Calculated properties

| crystal | symmetry | case | method | remark | mean atomic volume [Å³ per atom] | measured |
|---|---|---|---|---|---|---|
| wurtzite BP | P63mc | - | WC | - | 12 | BP (F-43m): volume = 11.77 Å³/atom (diffraction) |
| N3VZr2 | I4/mmm, #139 | - | PBEsol | not the ground state | 11 | - |
| CuY | Pm-3m, #221 | - | PET-OMAD-S (machine-learned potential) | - | 20 | - |
| AlB2-type titanium diboride | P6/mmm, #191 | - | PBE | - | 9 | volume = 8.59 Å³/atom (diffraction) |
| A15 SnV3 | - | - | LDA | - | 14 | volume = 14.99 Å³/atom (diffraction) |
| B2 CoAl | Pm-3m | +2.25% uniaxial strain along [110] | PBE | - | 12 | - |
| copper vanadium selenide | I-43m, #217 | - | PET-MAD-S 1.6 (machine-learned potential) | - | 18 | - |
| CaGe2MgO6 | R-3, #148 | - | PBEsol | - | 12 | - |
| AlCNZr | R3m, #160 | - | MACE-MPA-0 (machine-learned potential) | - | 11 | - |
| InGaN2 | R3m | +1.5% uniaxial strain along [0001] | PBEsol | - | 13 | - |
| ZrO2 | P42/nmc | +2% uniaxial strain along [110] | LDA | - | 11 | unstrained ZrO2 (P42/nmc): volume = 11.13 Å³/atom (diffraction) |
| zinc-blende gallium(III) phosphide | F-43m, #216 | - | RPBE | - | 22 | volume = 20.24 Å³/atom (diffraction) |